Simulation summary

orthorhombic indium gallium oxide (InGaO<sub>3</sub>) (space group Cmc2<sub>1</sub>), [100] axis strained uniaxially by +1.5% by HSE06+D3(BJ) -> volume 12.2 Å3/atom; vs expt.: unstrained InGaO3 (P63/mmc): volume = 11.42 Å³/atom (diffraction)
orthorhombic Ba<sub>3</sub>SrSSe<sub>3</sub> (space group Pmmm) by DFT-PBEsol (remark: doubtful) -> electron effective mass m* 0.40 m_e